Task: estimate the r²SCAN+rVV10 result for MnSc2HfSe6 (Fdd2).
Answer: maximum local moment m_max 4.37 Bohr magnetons, spontaneous magnetization 0.00 T and energy by which FM order is favored over the best competing order -4.7 meV per magnetic atom

Q: What does r²SCAN+D4 give for Bi4O4Se3 (I4mm)?
A: The volume per atom is 27.3 Å3/atom.

Q: What does r²SCAN+rVV10 give for Mn3SiSe5 (P-1)?
A: The maximum local moment m_max is 4.35 Bohr magnetons, the spontaneous magnetization is 0.00 T and the energy by which FM order is favored over the best competing order is -137 meV per magnetic atom.

Task: estimate the DFT-PBEsol result for Ti2CrAl5 (P4/mmm).
Answer: volume per atom 14.7 Å3/atom

Task: estimate the DFT (r2SCAN) result for LiLa2Rh4As3 (P-4m2).
Answer: formation energy from the elements -1.03 eV/atom

Task: estimate the DFT (r2SCAN) result for the (110) surface of ZrNi4Ag (F-43m) (no spin).
Answer: γ_surf 2.38 J/m^2

Q: What does DFT (r2SCAN) give for Rb2GeF6 (P6_3mc)?
A: The r2SCAN-calculated ε_inf is 2.02.

Task: estimate the DFT (r2SCAN) result for Y3MgSn2 (Pmc2_1).
Answer: mass density 5.33 g/cm3, energy relative to competing phases 73 meV atom⁻¹, cohesive energy per atom 4.11 eV/atom and density of states at the Fermi level 0.56 per eV per atom

Task: estimate the DFT (r2SCAN) result for a Lu2TaMnC3(31-1) slab (Cm).
Answer: γ_surf 1.51 J/m^2

Task: estimate the DFT (r2SCAN) result for Cm2CoB3 (P6/mmm).
Answer: shear modulus μ 58 GPa and E 151 GPa

Q: What does DFT (r2SCAN) give for CrGaGe (P4/nmm)?
A: The theoretical energy gap is 0.00 eV.

Task: estimate the r²SCAN+rVV10 result for Sb2SiTe5 (P-1).
Answer: formation energy from the elements -0.11 eV/atom

Task: estimate the DFT (r2SCAN) result for Hf2Ag3B3 (P-3m1).
Answer: volume per atom 13.8 Å3/atom

Q: What does r²SCAN+rVV10 give for Pt3GeSe5 (R-3m)?
A: The magnetization M is 0.00 μ_B/atom.

Task: estimate the r²SCAN+U result for MnO (P4_2/mnm).
Answer: volume per atom 13.9 Å3/atom
In experiments on MnO (Fm-3m), the volume is 10.96 Å³/atom (diffraction).

Task: estimate the DFT (r2SCAN) result for a NaFe4N4(110) slab (I4/m).
Answer: γ_surf 0.91 J/m^2